Calculated properties

Ca2Ni3O8 (space group C2/m) was studied in r2SCAN+U, where its ρ_calc equals 4.44 g cm⁻³ and its E_hull (compound itself excluded from the hull) equals 29 meV per atom.
Within r2SCAN+DMFT at 600 K with a fixed double counting, tetragonal Heusler Rh2FeSn is found to have a relative change in resistivity for a tenfold reduction in the assumed scattering rate of 14 %, a DMFT-calculated S²/ρ in the PM phase at 600 K of 0.0 μW/(cm K²) and a κel (DMFT, PM phase, T = 600 K) of 12.4 W m⁻¹ K⁻¹.
Sc6Bi5Te (space group P-62m) was studied in DFT (r2SCAN), where its bulk modulus B0 equals 63 GPa.
chalcopyrite CuGaTe2 was studied in Boltzmann equation in r2SCAN, where its fractional contribution of intermode tunnelling to κph at T = 300 K from the phonon Boltzmann equation in r2SCAN equals 1.23 %, its anisotropy factor κ_lat(max)/κ_lat(min) at T = 300 K from the BTE with the r2SCAN meta-GGA equals 1.01, its r2SCAN BTE phonon thermal conductivity κph in the direction of poorest heat conduction at 300 K equals 11.82 W m⁻¹ K⁻¹, its mean relative phonon linewidth at 300 K (BTE, r2SCAN) equals 1.00 % and its isotropic average of the lattice thermal conductivity at 300 K at the r2SCAN level equals 11.85 W m⁻¹ K⁻¹. Measurements on it find a thermal conductivity of 8 W/(m K) (polycrystal, 295 K, laser flash with Dulong-Petit heat capacity).
SrRhGe2 (space group Cmcm) was studied in isotropic Eliashberg theory in r2SCAN, where its isotropic Eliashberg Tc (r2SCAN) equals 3.2 K.
Within AMSET, without screening, in r2SCAN with spin-orbit coupling, KSn (space group I41/acd) (temperature: 600, carriers: holes, doping: 19) is found to have an AMSET hole drift mobility at T = 600 K of 6 cm²/Vs, a S (AMSET, p = 10¹⁹ cm⁻³, T = 600 K) of 360 μV K⁻¹ and an AMSET power factor S²σ at optimal hole doping at 600 K of 2.4 μW/(cm K²).
Within DFT (r2SCAN), ScPt2Si (space group Pnma) is found to have a net magnetization of 0.00 μB/atom.
Within an optimally tuned hybrid with spin-orbit coupling, ZnGaON (space group Pmc21) is found to have a calculated band gap of 2.16 eV.
Within r2SCAN+rVV10, GaPSe2S2 (space group C2) is found to have a bulk modulus B0 of 28 GPa.
tetragonal chalcocite (Cu2S) was studied in AMSET without the carriers' screening of phonons (r2SCAN's bands fitted to HSE06's, with spin-orbit coupling), where its POP share of the total hole scattering rate at 600 K (pure crystal) equals 88 %, its p-type power factor anisotropy at 600 K (AMSET, best-axis peak over worst-axis value at the same doping) equals 1.7, its peak thermoelectric power factor (PF) for holes along the most favorable axis calculated with AMSET at 600 K equals 51.2 μW/(cm K²), its p-type conductivity at p = 10¹⁹ cm⁻³ and 600 K (AMSET) equals 10 S/cm and its hole mobility at p = 10¹⁹ cm⁻³ and 600 K (AMSET) equals 6 cm²/Vs.
Na2ZnSiTe4 (space group I-42m) (temperature: 300) was studied in Boltzmann equation in PBEsol, where its isotropic average of κph at T = 300 K from the Peierls-Boltzmann equation at the PBEsol level equals 0.70 W m⁻¹ K⁻¹, its PBEsol Boltzmann-transport lattice thermal conductivity κl along the lowest-κ direction at 300 K equals 0.46 W m⁻¹ K⁻¹, its κL,max/κL,min at 300 K from the PBEsol phonon BTE equals 2.64, its average fractional linewidth Γ/ω at T = 300 K from the phonon BTE with PBEsol force constants equals 6.58 % and its interband tunnelling share of κ_lat at 300 K (Boltzmann equation, PBEsol functional) equals 16.96 %.
Zn2GeSe4 (space group I-42m) was studied in r2SCAN+rVV10, where its atomic volume equals 24.0 Å3/atom.
SiSe2 (space group P21/c) was studied in r2SCAN+D4, where its low-frequency dielectric constant equals 6.2.
Fe5Co6Si (space group Immm) was studied in DFT-PBEsol, where its phonon contribution to the resistivity at T = 300 K along the best-conducting axis equals 4.96 micro-ohm cm, its average current spin polarisation with electron–phonon scattering alone equals 96 %, its absolute value of the average spin polarisation of the phonon-limited current equals 96 % and its max. current spin polarization P_max over all directions (e–ph scattering only) equals 96 %.
Si2Te3 (space group P-31m) was studied in Ziman's formula (on r2SCAN's electron-phonon coupling, with PBEsol's spin-orbit correction), where its d ln ρe-ph/dT at T = 300 K (r2SCAN, SOC-corrected where applicable) equals 0.350 % per K.
Within DFT (r2SCAN), Ta2ReB2 (space group P4/mbm) is found to have a formation enthalpy of -0.77 eV per atom.
The (001) surface plane of CuIn3Sb2Te2 (space group P-4m2) was studied in r2SCAN+rVV10, where its IP equals 5.41 eV.
B20 CoSi (space group P213) was studied in Meep, on r2SCAN, where its contrast of the reticle's dense line/space pattern equals 97.6 % and its mask's best-focus shift between two pitches equals 5.6 nm.
Within r2SCAN+U, PdCrTiO6 (space group P42nm) is found to have a formation enthalpy of -1.94 eV per atom.
Within HSE06 with spin-orbit coupling where it matters, at 300 K, Ca2Nb2O7 (space group Fd-3m) is found to have a density of states effective mass of holes calculated with the HSE06 hybrid functional of 4.20 m_0.
InSiTe3 (space group P-31m) was studied in r2SCAN+rVV10, where its ρ_calc equals 5.58 g cm⁻³, its E_hull (compound itself excluded from the hull) equals -40 meV per atom and its cohesive energy equals 3.29 eV per atom.
Within vdW-DF-cx, Sb2SiTe4 (space group R-3m) is found to have a net magnetization of 0.00 μB/atom.
Pa2ZnAl3 (space group P63/mmc) was studied in DFT (r2SCAN), where its hyperbolic bandwidth equals 0.00 eV, its C* equals 3, its CIELAB lightness equals 81, its colour coordinate a* equals 2, its CIELAB yellow-blue coordinate b* equals 2 and its smallest principal value of ħω_p equals 2.94 eV.
Within hybrid DFT (HSE06), Bi3InS6 (space group R3m) is found to have a calculated band gap of 1.46 eV.